{"compound": "CuNd2O4", "space_group": "I4/mmm, no. 139", "method": "r2SCAN", "electronic density of states near the Fermi level (within about 0.2 eV) [states/eV per atom]": 1.238, "DOS spin polarization near E_F [%]": 93.45, "largest atomic spin magnetic moment [μB]": 2.627, "measured": "ordered moment = 1.3 μB (for Nd, 0.4 K, neutron diffraction)"}
{"compound": "scrutinyite-type O2Sn", "system": "biaxial ε_∥ = -4.5%, (100) plane", "method": "WC", "hole effective mass (harmonic mean over directions) [m0]": 1.155}
{"compound": "CSi", "space_group": "P3m1, no. 156", "method": "M11-L", "average electron effective mass [m0]": 0.41, "measured": "CSi (phase not stated): electron mass = 0.6 m_e (mean value)"}
{"compound": "AgAlCd2S4", "space_group": "I-42m, no. 121", "method": "r2SCAN", "volume per atom [Å³ per atom]": 23.3}
{"compound": "Ba2MnO6Te", "space_group": "P4/mmm, no. 123", "method": "MACE-MPA-0 (machine-learned potential)", "volume per atom [Å³ per atom]": 14.8, "measured": "Ba2MnO6Te (Fm-3m): volume = 13.91 Å³/atom (diffraction)"}
{"compound": "Mo2GeSe6", "space_group": "C2/m", "method": "rev-vdW-DF2", "theoretical band-gap energy [eV]": 0.00}
{"compound": "ordered Hf0.25Zr0.75S0.25Te1.75", "space_group": "P3m1, no. 156", "system": "+1.6% (0001) biaxial strain, out-of-plane dimension fixed", "method": "HSE06+D3(BJ)", "electronic density of states near the Fermi level (within about 0.4 eV) [states/eV per atom]": 0.130}
{"compound": "Al2InN4Y", "space_group": "P3m1, no. 156", "system": "biaxial ε_∥ = +1.5%, (0001) plane", "method": "M06-2X", "theoretical band-gap energy [eV]": 5.15}
{"compound": "Co2Cu5Ni5", "space_group": "C2/m, no. 12", "system": "biaxial ε_∥ = +1.5%, (001) plane", "method": "r2SCAN", "net magnetization [μB per atom]": 0.54}
{"compound": "BaMoSe3", "space_group": "P6_3/mmc, no. 194", "system": "at a pressure of 1 GPa", "method": "PBEsol", "electronic density of states near the Fermi level (within about 0.2 eV) [states/eV per atom]": 0.434, "DOS spin polarization near E_F [%]": 58.52, "largest atomic spin magnetic moment [μB]": 1.077}
{"compound": "ordered WSSe0.5Te0.5", "space_group": "P3m1, no. 156", "method": "GW (G0W0 from LDA)", "remark": "doubtful: the step to a band edge, which was taken from another method's bands, may not hold here", "theoretical band-gap energy [eV]": 1.16}
{"compound": "As2CdGe", "space_group": "P-4m2, no. 115", "system": "at the lattice parameters of ZnGeAs2", "method": "HSE06", "theoretical band-gap energy [eV]": 0.00, "measured": "unstrained As2CdGe (chalcopyrite, I-42d): band gap = 0.53 eV (298 K)"}
{"compound": "Ge2RuTi2", "space_group": "P4/mbm, no. 127", "method": "r2SCAN", "ρ_calc [g/cm³]": 7.379, "avg. NN distance r_NN [Å]": 2.503, "unit-cell parameter a [Å]": 6.325, "c-axis lattice parameter [Å]": 3.848, "mean Ti-site bond distance (CN = 15) [Å]": 2.974}
{"compound": "Pb3Pt2", "space_group": "P-3m1, no. 164", "method": "vdW-DF2", "remark": "without LO-TO splitting", "highest-frequency Γ mode without LO–TO splitting [cm⁻¹]": 101}
{"compound": "CaGe2O5", "space_group": "P-1", "system": "-0.75% biaxial strain in the (001) plane", "method": "HSE06", "unit-cell parameter a [Å]": 5.415, "b-axis lattice constant [Å]": 5.479, "c-axis lattice parameter [Å]": 6.910, "ρ_calc [g/cm³]": 4.867, "avg. NN distance r_NN [Å]": 1.831, "shortest O nearest-neighbour distance [Å]": 1.742, "measured": "CaGe2O5 (P-1): c = 6.862 Å (powder X-ray diffraction, on the paper's own axes); unstrained CaGe2O5 (phase not stated): density = 4.86 g/cm³"}
{"compound": "Al5GeIr4", "space_group": "Cmmm, no. 65", "method": "r2SCAN", "electronic density of states near the Fermi level (within about 0.2 eV) [states/eV per atom]": 0.476}
{"compound": "CuAu-type CuGaS2", "method": "r²SCAN+SOC", "average electron effective mass [m0]": 0.17, "measured": "CuGaS2 (I-42d): electron mass = 0.13 m_e (phase-shift-difference)"}
{"compound": "Nb2Ru", "space_group": "P-3m1, no. 164", "method": "PBEsol", "elastic stiffness coefficient c33 [GPa]": 341.8, "elastic stiffness coefficient c44 [GPa]": 117.8, "polycrystalline Poisson's ratio ν (Hill average)": 0.320, "polycrystalline longitudinal sound velocity [km s⁻¹]": 6.058, "S-wave velocity of the polycrystalline material [km s⁻¹]": 3.118, "Debye temperature derived from elastic moduli [K]": 412.5}
{"compound": "ordered Cs0.25Rb0.25K0.5SrBi", "space_group": "I4mm, no. 107", "system": "biaxial ε_∥ = +1.6%, (001) plane", "method": "PBEsol", "hole effective mass (harmonic mean over directions) [m0]": 0.658, "median energy of optical transitions [eV]": 2.804, "strain energy [meV atom⁻¹]": 1.372, "average of the two in-plane principal stresses (tension taken as positive) [GPa]": 0.307}
{"compound": "Co4IrTa", "space_group": "F-43m, no. 216", "method": "MACE-MPA-0 (machine-learned potential)", "volume per atom [Å³ per atom]": 12.5}
{"compound": "ordered Al2S0.5Se2.5", "space_group": "C2/m, no. 12", "method": "r2SCAN", "volume per atom [Å³ per atom]": 20.6}
{"compound": "ordered Ge0.75Si0.25C", "space_group": "P-6m2, no. 187", "system": "uniaxial [11-20] strain of -2%", "method": "HLE16", "theoretical band-gap energy [eV]": 2.22}
{"compound": "As4BGaK6", "space_group": "C2, no. 5", "method": "r2SCAN", "average electron effective mass [m0]": 0.38}
{"compound": "O3W", "space_group": "Pbcn, no. 60", "system": "biaxial ε_∥ = -1%, (001) plane", "method": "HSE06", "theoretical band-gap energy [eV]": 2.82, "measured": "unstrained O3W (phase not stated): band gap = 2.6 eV (direct)"}